Simulation summary

Formula  Space group  Case  Theory  Result  observed
intermetallic CaYAgAl  F-43m  -  r²SCAN  lattice constant a 7.322 Å; density ρ 4.464 g/cm^3; mean NN distance 3.171 Å; shortest nearest-neighbor distance 3.171 Å  -
SrCuTaS4  P21/m  -  HSE06  lattice constant a 5.713 Å; b lattice parameter 8.867 Å; unit cell dimension c 7.682 Å  -
luzonite Cu<sub>3</sub>AsS<sub>4</sub>  -  substitutional Bi impurity at the S site (BiS), substituted fraction x = 1/16  r²SCAN  lattice constant a 5.299 Å; unit cell dimension c 10.66 Å; average bond length at the dopant site (4 nearest neighbors) 2.657 Å; ΔV<sub>atom</sub>/V<sub>atom</sub> 3.192 %  -
intermetallic TiFeAl<sub>2</sub>  F-43m  -  HSE06  lattice constant a 5.939 Å; density ρ 5.001 g/cm^3; mean NN distance 2.571 Å; mean interatomic distance between iron and its 8 nearest neighbouring atoms 2.571 Å  -
Rh2AgZn3  Cmmm  -  r²SCAN  lattice constant a 4.227 Å; b lattice parameter 12.73 Å; unit cell dimension c 3.096 Å; density ρ 10.16 g/cm^3; mean NN distance 2.579 Å; shortest nearest-neighbor distance 2.561 Å  -
Tl<sub>2</sub>HgGeTe<sub>4</sub>  I-42m  -  r²SCAN  lattice constant a 8.554 Å; unit cell dimension c 7.187 Å; density ρ 7.530 g/cm^3; mean NN distance 2.886 Å; shortest nearest-neighbor distance 2.622 Å  a = 8.357, c = 7.068 Å (175 K, diffraction)
AgZnPO4  I-4  -  r²SCAN  lattice constant a 5.141 Å; unit cell dimension c 7.513 Å  -
rock salt niobium carbide  -  substitutional N impurity at the C site (NC), 12.5% N-doped  PBEsol  lattice constant a 4.443 Å; average bond length at the dopant site (6 nearest neighbors) 2.286 Å; ΔV<sub>atom</sub>/V<sub>atom</sub> -0.322 %  -
Sc4SeTe5  C2/m  Sb substituting for Se, 1 in 4  r²SCAN  lattice constant a 17.83 Å; b lattice parameter 4.074 Å; unit cell dimension c 8.291 Å; average bond length at the dopant site (6 nearest neighbors) 2.922 Å; ΔV<sub>atom</sub>/V<sub>atom</sub> 0.754 %  -
Sn<sub>5</sub>Ge<sub>5</sub>Si<sub>2</sub>  P3m1  -  r²SCAN  lattice constant a 4.233 Å; unit cell dimension c 21.08 Å  -
orthorhombic PtSi  Pnma  -  r²SCAN  lattice constant a 5.617 Å; b lattice parameter 3.605 Å; unit cell dimension c 5.958 Å; density ρ 12.29 g/cm^3; mean NN distance 2.417 Å; shortest nearest-neighbor distance 2.417 Å  a = 5.577, b = 3.587, c = 5.916 Å (diffraction, on the paper's own axes), density 12.47 g/cm³ (orthorhombic)
gallium aluminum antimonide (GaAl<sub>3</sub>Sb<sub>4</sub>)  Cc  -  r²SCAN  lattice constant a 8.727 Å; b lattice parameter 17.44 Å; unit cell dimension c 7.551 Å  -
BaCrP2O7  P-1  Ga substituting for Cr, 1 in 4  HSE06  lattice constant a 5.395 Å; b lattice parameter 7.493 Å; unit cell dimension c 7.624 Å; average bond length at the dopant site (4 nearest neighbors) 2.120 Å; ΔV<sub>atom</sub>/V<sub>atom</sub> 0.853 %  -
intermetallic Nb<sub>2</sub>Pd<sub>9</sub>In  P4/mmm  -  r²SCAN  lattice constant a 3.954 Å; unit cell dimension c 11.95 Å  -
Rb2NiF4  I4/mmm  Fe substituting for Ni, 1 in 4  r²SCAN  lattice constant a 4.113 Å; unit cell dimension c 13.64 Å; average bond length at the dopant site (6 nearest neighbors) 2.066 Å; ΔV<sub>atom</sub>/V<sub>atom</sub> 1.450 %  -
intermetallic Ti<sub>5</sub>In<sub>6</sub>  C2/m  substitutional Ta impurity at the Ti site (TaTi) (site 2 of 3), substituted fraction x = 1/15  PBEsol  lattice constant a 8.475 Å; b lattice parameter 13.16 Å; unit cell dimension c 4.526 Å; average bond length at the dopant site (10 nearest neighbors) 2.907 Å; ΔV<sub>atom</sub>/V<sub>atom</sub> 0.266 %  -
minium (red lead)  -  substitutional In impurity at the Pb site (InPb) (6-fold site), substituted fraction x = 1/12  r²SCAN  lattice constant a 8.832 Å; unit cell dimension c 6.621 Å; average bond length at the dopant site (6 nearest neighbors) 2.186 Å; ΔV<sub>atom</sub>/V<sub>atom</sub> -1.719 %  -
magnesium mercury selenide (MgHgSe<sub>2</sub>)  Pna2<sub>1</sub>  -  HSE06  lattice constant a 7.442 Å; b lattice parameter 8.555 Å; unit cell dimension c 7.003 Å; density ρ 5.703 g/cm^3; mean NN distance 2.601 Å; shortest nearest-neighbor distance 2.576 Å  -
BaNiO2  Cmcm  Ni-site In, 1 in 8  r²SCAN  lattice constant a 5.807 Å; b lattice parameter 9.303 Å; unit cell dimension c 4.779 Å; average bond length at the dopant site (4 nearest neighbors) 2.123 Å; ΔV<sub>atom</sub>/V<sub>atom</sub> 2.901 %  -
lanthanum bismuth aluminum oxide (LaBiAl<sub>2</sub>O<sub>6</sub>)  R3  -  HSE06  lattice constant a 5.360 Å; unit cell dimension c 13.13 Å  -
Hf4SiC2  P21/m  -  r²SCAN  lattice constant a 3.373 Å; b lattice parameter 11.53 Å; unit cell dimension c 5.801 Å  -
intermetallic Ta<sub>2</sub>RuPt  C2/m  -  r²SCAN  lattice constant a 9.310 Å; b lattice parameter 5.710 Å; unit cell dimension c 4.838 Å; density ρ 17.01 g/cm^3; mean NN distance 2.712 Å; β angle of the conventional unit cell 92.33 deg  -
indium gallium aluminum arsenide (In<sub>3</sub>GaAl<sub>3</sub>As<sub>7</sub>)  Imm2  -  PBEsol  lattice constant a 4.133 Å; b lattice parameter 4.136 Å; unit cell dimension c 40.91 Å  -
Pb4SnSeTe4  R-3m  In substituting for Sn, 1 in 4  r²SCAN  lattice constant a 4.534 Å; unit cell dimension c 55.80 Å; average bond length at the dopant site (6 nearest neighbors) 3.170 Å; ΔV<sub>atom</sub>/V<sub>atom</sub> -0.354 %  -